formula; space group; system; method; remark; result; observed
Al2CdZn3P2N8; P1, no. 1; -; PET-MAD-S 1.6 (machine-learned potential); -; "shear modulus (Hill average) 95.61 GPa; Young's modulus (Hill average) 244.7 GPa; Poisson's ratio (Hill average) 0.280; longitudinal speed of sound in a polycrystal 7.792 km/s; transverse speed of sound in a polycrystal 4.309 km/s; elastic Debye temperature 646.4 K"; -
SrHfO3; C2/m; -; HISS; -; calculated band gap 6.07 eV; SrHfO3 (cubic perovskite, Pm-3m): band gap 6.1 eV
GaAgMg2Se4; I-42m, no. 121; -; DFT-PBEsol; -; volume 25.2 Å³ per atom; -
InIr2Sc; Fm-3m, no. 225; on the lattice of ScNi2In; DFT-PBEsol; -; "density of states within about 0.2 eV of the Fermi level 0.120 states/eV per atom; Drude plasma energy (mean over directions) 2.732 eV; resistivity times mean free path, ρλ (mean over directions) 48.08 10⁻¹⁶ Ω m²"; -
FeGa2Si; P63/mmc; -2.4% biaxial strain in the (0001) plane; DFT (r2SCAN); -; calculated band gap 0.00 eV; -
V3WN4; Pmm2, no. 25; -; optB88-vdW; doubtful: it includes the strain energy of another functional's geometry; formation energy -1.17 eV per atom; -
Al4CoRh2; R-3m, no. 166; -; DFT-PBEsol; without LO-TO splitting; highest zone-center phonon frequency 355 cm⁻¹; -
Ca2BaSeO6; R-3, no. 148; -; DFT (r2SCAN); without LO-TO splitting; highest zone-center phonon frequency 689 cm⁻¹; -
PdPt2Co; P4/mmm, no. 123; -; PET-OMat-S (machine-learned potential); -; bulk modulus 191 GPa; -
RuMoTi2; P4/mmm, no. 123; -; TM; -; formation energy -0.40 eV per atom; -
Ag3CuNi; Cm, no. 8; at 16 GPa; MACE-MPA-0 (machine-learned potential); without LO-TO splitting; highest zone-center phonon frequency 230 cm⁻¹; -
SnHgCuNaSe4; I-4, no. 82; -; hybrid DFT (HSE06); -; calculated band gap 0.99 eV; -
MgZnGe2As4; I-4; -; DFT (LDA); -; formation energy -0.14 eV per atom; -
ZnCd2BeS4; R3m, no. 160; -; DFT (r2SCAN); without LO-TO splitting; highest zone-center phonon frequency 608 cm⁻¹; -
PtPdNb6; Pm-3, no. 200; -; SCAN; -; density of states within about 0.4 eV of the Fermi level 1.044 states/eV per atom; -
sodium nitrate (NaNO3); Pmmn, no. 59; -; DFT-PBEsol; -; volume 11.8 Å³ per atom; NaNO3 (R-3c): volume 12.50 Å³/atom (diffraction)
trirutile Bi2MgO6; -; +1% uniaxial strain along [001]; DFT (r2SCAN); without LO-TO splitting; highest zone-center phonon frequency 670 cm⁻¹; -
platinum pernitride (PtN2); Pa-3, no. 205; -0.75% uniaxial strain along [001]; DFT (r2SCAN); without LO-TO splitting; highest zone-center phonon frequency 910 cm⁻¹; unstrained PtN2 (Pa-3): highest zone-centre phonon 892 cm⁻¹ (Raman)
TaFeTeSe2; Pm, no. 6; -; rev-vdW-DF2; "not the ground state; doubtful: it includes the strain energy of another functional's geometry"; formation energy -0.42 eV per atom; -
Cs6OTe2; Fm-3m, no. 225; -; DFT (LDA); -; hole mass (harmonic mean over directions) 0.464 m_e; -
CuV3N; Pm-3m, no. 221; -; DFT-PBEsol; -; bulk modulus 236 GPa; -
SrKSb; P4/nmm, no. 129; on the lattice of KCaSb; WC; -; calculated band gap 1.27 eV; -
CrNbN; P4/nmm, no. 129; +2% uniaxial strain along [001], other dimensions held; DFT-PBEsol; -; calculated band gap 0.00 eV; -
Zn5CdS4Te2; Cm, no. 8; -; PBEsol+D3(BJ); -; calculated smallest direct gap 0.732 eV; -
Al3B2Sb5; R3m, no. 160; -; DFT (r2SCAN); -; volume 24.9 Å³ per atom; -
HgNbI4; C2/m, no. 12; -; rVV10; -; volume 37.2 Å³ per atom; -
BiRb2OF5; I4mm, no. 107; -; DFT (LDA); -; mean electron effective mass 0.97 electron masses; -
BaPO3; C2/m, no. 12; -; DFT (r2SCAN); -; "density 5.263 g/cm³; mean distance to the nearest neighbour 1.881 Å; lattice constant a 9.687 Å; lattice constant b 5.987 Å; lattice constant c 5.987 Å; β of the conventional cell 128.2 °"; -
α-arsenic telluride; -; -1% biaxial strain in the (001) plane; SCAN+rVV10; -; "energy relative to the unstrained cell 1.154 meV/atom; mean in-plane stress, positive in tension -0.621 GPa"; -
InNiAu; F-43m, no. 216; on the lattice of AuAgIn; DFT (r2SCAN); -; lowest optical phonon at the zone centre (negative if imaginary) 52.60 cm⁻¹; -
stannite-type copper zinc germanium sulfide; -; +0.8% uniaxial strain along [001]; hybrid DFT (HSE06); -; mean transverse strain -0.285 %; -
SnSi3GeO9; C2, no. 5; -; DFT (r2SCAN); -; mean electron effective mass 1.63 electron masses; -